Calculated properties

crystal; space group; system; functional; remark; V/N [Å³ per atom]; measured
GaAlO3; R3m; -; r²SCAN+D3(BJ); -; 10.0; -
SnCSi3; Cm; -; r2SCAN meta-GGA; -; 18.0; -
Cd3Zn3Se5Te; P3m1; -; DFT (PBEsol); -; 26.1; -
monoclinic ordered SrS0.8Se0.2; C2/m; -; PET-OMat-S (machine-learned potential); -; 28.5; -
tetragonal AgAl2LiS4; I-4; -; DFT (PBEsol); -; 20.1; -
orthorhombic ordered YAs0.25Sb0.75; Cmmm; -; r2SCAN meta-GGA; -; 28.6; -
trigonal AsB6P2Sb3; P3m1; ε_biax = -0.8% in the (10-10) plane; DFT-LDA; -; 14.6; -
rhombohedral BaCuGaPd; R3m; -; DFT (PBEsol); -; 22.6; -
trigonal As4Ca3Cu2Mg2; P-3m1; -; PET-OMat-S (machine-learned potential); -; 21.7; -
orthorhombic AuSn2; Pnnm; -; PET-MAD-S 1.6 (machine-learned potential); doubtful: it relaxed to a cell whose proportions differ from the given one's by over 8%; 25.7; AuSn2 (Pbca): volume 23.72 Å³/atom (diffraction)
tetragonal Mo2Ta3W; P4/mmm; -; HSE12s; -; 16.6; -
trigonal ordered Sn0.25Ge0.125Si0.625; P3m1; ε_biax = +1.6% in the (0001) plane; OFR2; -; 24.2; -
tetragonal ordered Mg0.4Zn0.6Te; I-4m2; -; DFT (PBEsol); -; 30.0; -
cubic HfK2O6W; Fm-3m; -; HSE06 hybrid DFT; -; 12.9; -
trigonal Al2Co3Ga; P-3m1; -; r2SCAN meta-GGA; -; 11.3; -
tetragonal Pd2PtSn; P4/mmm; -; r2SCAN meta-GGA; -; 16.1; -
inverse Heusler Mn2RuSn; -; -; HSE06 hybrid DFT; -; 16.0; -
hexagonal C2Nb3P; P6_3/mmc; -; HSE12s; -; 12.4; -
monoclinic ordered MgVI0.5Br3.5; Cm; -; r²SCAN+D3(BJ); not the ground state; 27.1; -
tetragonal NiPd4; I4/mmm; -; DFT (PBEsol); -; 13.8; -
alpha-cristobalite SiO2; P41212; -; r2SCAN meta-GGA; -; 14.4; volume 14.27 Å³/atom (diffraction)
RbMgSb; P4/nmm; at 1.5 GPa; DFT-LDA; -; 30.3; -
rhombohedral LaGaO3; R-3c; -2% uniaxial strain along [0001]; r2SCAN meta-GGA; -; 11.7; unstrained LaGaO3 (R-3c): volume 11.91 Å³/atom (diffraction)
rhombohedral As2CaIn2; R-3m; -; r²SCAN-L; -; 26.9; -